First-principles data

| Formula | Symmetry | Case | Functional | V/N [Å3/atom] | lab value |
|---|---|---|---|---|---|
| tetragonal PbS6SrTi2 | P4/mmm, #123 | pressurized to 3 GPa | DFT (PBEsol) | 20.2 | - |
| cubic ordered Ta0.25Nb0.75 | Pm-3n, #223 | - | TPSS | 18.6 | - |
| cubic Ge | Ia-3, #206 | - | GFN1-xTB (tight binding) | 22.6 | Ge (Fd-3m): volume 22.63 Å³/atom (diffraction) |
| MnMoN2 | P-6m2 | at 6 GPa | DFT (PBEsol) | 8.9 | - |
| cubic O2Sb | Fm-3m, #225 | - | SevenNet-l3i5 (machine-learned potential) | 12.3 | O2Sb (Pna21): volume 12.90 Å³/atom (diffraction) |
| orthorhombic BiNbTe4 | Imma, #74 | biaxially strained by +1% in the (010) plane | optB88-vdW | 35.5 | - |
| CsCl-type RuSi | Pm-3m, #221 | - | DFT (PBEsol) | 12.3 | - |
| rhombohedral ordered AlAs0.5Sb0.5 | R3m, #160 | biaxially strained by +2.4% in the (10-10) plane | DFT (PBEsol) | 26.9 | - |
| cubic AsBiCa3 | Pm-3m, #221 | - | DFT (PBEsol) | 32.6 | - |
| Ta5NbC6 | P-6 | - | DFT (PBE) | 12.2 | - |
| tetragonal CdKSb | P4/nmm, #129 | biaxially strained by -3% in the (001) plane | DFT (PBE) | 31.6 | - |
| orthorhombic AlGaInP3 | C222, #21 | - | GFN1-xTB (tight binding) | 23.1 | - |
| tetragonal ordered PbSe0.5Te0.5 | P4/mmm, #123 | pressurized to 1.5 GPa | PET-OMat-S (machine-learned potential) | 31.8 | - |
| trigonal Al4As4BiIn2P | P3m1, #156 | - | DFT (r2SCAN) | 25.5 | - |
| hexagonal ordered Co2In0.5Al0.5 | P-6m2, #187 | - | DFT (LDA) | 12.0 | - |
| monoclinic Bi2Pb2Te5 | Cm, #8 | - | DFT (PBEsol) | 34.8 | - |